DFT results

cubic Laves phase CaIr2
functional: vdW-DF2
νH: 0.342
longitudinal wave speed cL in a polycrystal: 4.038 km s⁻¹
S-wave velocity of the polycrystalline material: 1.978 km s⁻¹
Debye temperature ΘD from the average sound velocity: 245.0 K

Zr3NbC4 (No. 221)
functional: DFT (PBEsol)
νH: 0.208
longitudinal wave speed cL in a polycrystal: 8.471 km s⁻¹
S-wave velocity of the polycrystalline material: 5.144 km s⁻¹
Debye temperature ΘD from the average sound velocity: 733.9 K

rock-salt PbSe (No. 225)
functional: DFT (LDA)
νH: 0.266
longitudinal wave speed cL in a polycrystal: 3.510 km s⁻¹
S-wave velocity of the polycrystalline material: 1.981 km s⁻¹
Debye temperature ΘD from the average sound velocity: 216.2 K
observed: Poisson's ratio 0.291 (isotropic average of measured elastic constants), longitudinal speed of sound 3.22 km/s (NaCl type), transverse speed of sound 1750 m/s (300 K, ultrasonic pulse-echo), Debye temperature 138 K (200 K, calorimetric)

BaPd2 (Fd-3m), on the lattice of CaPd2
functional: DFT (PBEsol)
νH: 0.352
longitudinal wave speed cL in a polycrystal: 4.596 km s⁻¹
S-wave velocity of the polycrystalline material: 2.194 km s⁻¹
Debye temperature ΘD from the average sound velocity: 278.6 K